Formula; Space group; Case; Functional; Calculated bandgap [eV]; expt.
TiGe₃O₈; C2/m; +2% biaxial strain in the (010) plane, other dimensions held; r²SCAN+rVV10; 2.15; -
ZrHfO₄; P-4m2; +2% biaxial strain in the (001) plane; DFT (PBEsol); 3.80; -
Y₃Si₆N₁₁; P4bm; +2% uniaxial strain along [001]; GFN1-xTB (tight binding); 0.52; -
InGa3N4; Pm; -2% uniaxial strain along [010]; DFT (PBE); 0.76; InGa3N4 (alloy, P63mc): band gap 2.55 eV (film, 105 nm, 295 K, optical transmission)
CrPS4; C2/m; no spin; r2SCAN meta-GGA; 0.00; CrPS4 (C2/m): optical gap 1.4 eV (optical absorption edge)
YCuCoP₂; I-4m2; -3% uniaxial strain along [001]; PW91; 0.00; -
rock-salt RbCl; -; +3% biaxial strain in the (001) plane; HSE06 hybrid DFT; 6.07; unstrained RbCl (rocksalt, Fm-3m): band gap 8.2 eV (80 K, direct, Γ15(3/2)-Γ1 interband threshold, optical absorption)
ZrPdTe₂S₂; P2/m; -; HSE06 hybrid DFT; 0.00; -